DFT results

Compound & Space group & Case & experiment & Functional & V/N [Å³/atom] \\
\hline
NiInSn & P3m1 & - & - & DFT-LDA & 18.8 \\
VN & P63/mmc & -2% biaxial strain in the (0001) plane & unstrained VN (Fm-3m): volume 8.82 Å³/atom (293 K, diffraction) & GFN1-xTB (tight binding) & 7.5 \\
In$_4$C$_2$Ge & R3m & pressurized to 8 GPa & - & DFT-LDA & 17.6 \\
RuCoSi$_4$ & P4/mmm & pressurized to 12 GPa & - & PET-OMat-S (machine-learned potential) & 13.2 \\
dibarium germanate (Ba$_2$GeO$_4$) & Pnma & pressurized to 6 GPa & - & r2SCAN+D3(BJ) & 15.6 \\
TeMoO$_6$ & P4mm & - & - & r2SCAN meta-GGA & 13.5 \\
Sc$_6$NiTe$_2$ & P$\bar{6}$2m & uniaxial [11$\bar{2}$0] strain of -1.6% & - & PET-OMat-S (machine-learned potential) & 21.7 \\
2H-copper indium oxide & P6$_3$/mmc & under biaxial strain of -3% in the (0001) plane & unstrained CuInO2 (R-3m): volume 13.60 Å³/atom (diffraction) & PBE+D3 & 13.5 \\
MgSn$_2$O$_5$ & Cmcm & pressurized to 5 GPa & - & MACE-MPA-0 (machine-learned potential) & 12.9 \\
Sr$_2$BiNbO$_6$ & P4/mmm & - & - & MACE-MPA-0 (machine-learned potential) & 15.6 \\
TmGdFe$_2$Ni$_8$ & Pmm2 & - & - & PBE+U & 13.8 \\
ordered W$_{0.5}$Mo$_{0.5}$Se$_2$ & Pmmn & uniaxial [010] strain of +1% & - & GFN1-xTB (tight binding) & 19.5 \\
Ba$_2$LaFe$_3$O$_9$ & P$\bar{3}$m1 & pressurized to 5 GPa & - & DFT-LDA & 11.0 \\
NiCu$_3$ & R$\bar{3}$m & - & - & DFT-LDA & 10.6 \\
indium(I) fluoride (InF) & Fm$\bar{3}$m & - & - & DFT-LDA & 18.9 \\
ordered Hf$_{0.5}$Zr$_{0.5}$Se$_2$ & I$\bar{4}$m2 & pressurized to 3 GPa & - & DFT (PBEsol) & 23.6 \\
ordered GaAs$_{0.75}$Sb$_{0.25}$ & Pmm2 & - & - & PET-OMat-S (machine-learned potential) & 25.3 \\
B2 ScAl & Pm-3m & -1.2% biaxial strain in the (001) plane & - & DFT-LDA & 18.1 \\
Hf2GeO6 & Immm & - & - & MACE-MPA-0 (machine-learned potential) & 10.3 \\
ordered Hf$_{0.25}$Zr$_{0.5}$Ti$_{0.25}$O$_2$ & I$\bar{4}$ & - & - & WC & 10.9 \\
IrNi3Si4 & R3 & - & - & DFT (PBE) & 12.1 \\
CuGeSSe & Pmn2$_1$ & - & - & DFT-LDA & 19.9 \\
Pd6GeSi2 & P-62m & +1.5% uniaxial strain along [11-20] & - & DFT-LDA & 13.9 \\
Au4InBi & R3 & - & - & DFT (PBEsol) & 20.1 \\